First-principles data

Compound, Space group, Case, Functional, Remark, Result, measured
O9 Sr3 V2, Cm, -, DFT (r2SCAN), -, heat of formation -2.8 eV per atom, -
Co1 La1 Si3(110) surface, I4mm, no spin, DFT (r2SCAN), -, WF 3.9 eV, -
Co3 N4 W1, Pmn2₁, -, DFT (r2SCAN), -, ρ 7.50 g/cm3; energy relative to the most stable decomposition products 93 meV/atom; atomization energy per atom 5.25 eV per atom, -
Ag5 Cd4 Cu1 In10 Li4 S24, P4̄, neutral Ag monovacancy (VAg), r2SCAN+rVV10, -, change in net magnetic moment per vacancy 0.00 μB, -
H9 La1 Sr3, Pmma, -, DD-r2SCANH with spin-orbit coupling, -, DD-r2SCANH minimum direct gap minus fundamental gap 0.00 eV, -
antifluorite cuprous selenide(211) surface, -, -, DFT (r2SCAN), perhaps lowered by a distortion, surface energy γ 0.1 J m⁻², -
As6 Mg1 Ru6 Sc4, Im3̄m, -, DFT (r2SCAN), -, ρ 7.55 g/cm3; energy relative to the most stable decomposition products 99 meV/atom; atomization energy per atom 5.08 eV per atom; density of states at the Fermi level 0.48 per eV per atom, -
KAg15Cd8Si8Se24S8, P1, no spin, HSEsol, -, V/N 24 A^3/atom, -
Al1 Cu1 P4 Si2, Pmn2₁, -, DFT (r2SCAN), -, V/N 18 A^3/atom, -
Li5 Mg3 O48 Rb1 Si16 V4, P1̄, -, DFT (r2SCAN), -, ρ 2.77 g/cm3; energy relative to the most stable decomposition products 20 meV/atom; atomization energy per atom 6.03 eV per atom, -
Mo5 S36 Se6 W4(0001) surface, P3, against: water, "band alignment (HSE06, as a correction to r2SCAN+rVV10)", about 0.4 eV more on a face of like energy, "E(O₂/H₂O) − EV (HSE06, pH 7) 0.52 eV", -
MoSbAsTe2, P3m1, -, HSE06+D3, -, calculated electronic band gap 0.0 eV, -
rubidium fluoride, P6₃/mmc, -, a fit to the RPA's screening (on r2SCAN's bands), -, inverse screening radius 1.39 Å⁻¹, -
Cs2PoTeO6, Fm-3m, -, DFT (r2SCAN), -, rigidity modulus 78 GPa; elastic modulus 195 GPa, -
Ir1 O4 Y1, P2₁/c, -, r2SCAN+rVV10, -, maximum local magnetic moment 0.70 μB; magnetic polarization J 0.00 T; energy by which FM order is favored over the best competing order -45 meV per magnetic atom, -
F4 O1 Zn5, I4₁/amd, -, DFT (r2SCAN), -, heat of formation -1.6 eV per atom, -
Ga1 O4 Ru1(111̄) surface, P2₁/c, -, r2SCAN+rVV10, -, ionisation energy 7.0 eV, -
Nb2 O7 Sn1, C2/c, -, DFT (r2SCAN), -, rigidity modulus 71 GPa; elastic modulus 182 GPa, -
SbAsTe3, R3c, no spin, r2SCAN+rVV10, -, ρ 6.07 g/cm3; atomization energy per atom 2.71 eV per atom, -
CuAl2, Fddd, -, DFT (r2SCAN), -, rigidity modulus 45 GPa; elastic modulus 118 GPa, "CuAl2 (I4/mcm): shear modulus = 41.4 GPa (4.2 K, ultrasonic pulse-echo), Young's modulus = 103 GPa"
C1 I1 Sc2, P6₃/mmc, -, DFT (r2SCAN), -, heat of formation -0.9 eV per atom, -
SnSe, Cmc21, -, HSE06+D3, -, calculated electronic band gap 0.6 eV, "SnSe (orthorhombic (GeS-type, Pnma)): band gap = 0.99 eV (single crystal, 20 K, x-polarised optical absorption)"
Ga3 Ir3 Mn1 Pt1, I4₁/amd, -, DFT (r2SCAN), -, bulk modulus B 227 GPa, -
zinc titanium nitride, Pmc2₁, -, DFT (r2SCAN), -, ρ 4.91 g/cm3; atomization energy per atom 4.99 eV per atom, -
Sc6As5Se, P-6m2, -, DFT (r2SCAN), -, ρ 4.84 g/cm3; energy relative to the most stable decomposition products 29 meV/atom; atomization energy per atom 5.06 eV per atom; density of states at the Fermi level 0.23 per eV per atom, -
Ba5Ge2N6, C2/c, -, r2SCAN+rVV10, -, V/N 20 A^3/atom, -
Cs2 Se2 Zn1, C2/m, -, r2SCAN+rVV10, -, V/N 43 A^3/atom, -
As15 Ga15 Mn1 Se1, Cm, -, DFT (r2SCAN), -, V/N 23 A^3/atom, -
Bi3 Sc4 Te1, Cmmm, -, r2SCAN+rVV10, -, heat of formation -1.0 eV per atom, -
ordered In₀.₅Al₀.₅SiSe₂S, I4/mcm, In monovacancy (VIn), "the study of a defect (r2SCAN+rVV10, against HSE06's band edges)", -, E_f(defect) at EF = (EV + EC)/2 for the most favorable chemical potentials -0.86 eV, -
Pb3Hf2O10, Pca21, (010) surface, DFT (r2SCAN), -, surface energy γ 1.3 J m⁻², -
Cu1 Ge1 La1 O1, P4/nmm, -, DFT (r2SCAN), -, V/N 18 A^3/atom, -